PET-OMat-S (machine-learned potential) run on δ-gallium oxide finished: V/N = 10.4 Å³/atom; vs experiment: Ga2O3 (C2/m): volume = 10.44 Å³/atom (273 K, diffraction)
vdW-DF-C09 run on Hf2O8SiW (Pm, No. 6), external pressure of 4.5 GPa finished: V/N = 10.8 Å³/atom
DFT-PBEsol run on CoNiRuSi6 (Imm2, No. 44) finished: V/N = 13.5 Å³/atom
GFN1-xTB (tight binding) run on NbS4Se4TaW2 (P-6m2, No. 187), (0001)-plane biaxial strain: +1.6% (remark: without LO-TO splitting) finished: highest-frequency Γ mode without LO–TO splitting = 344 cm^-1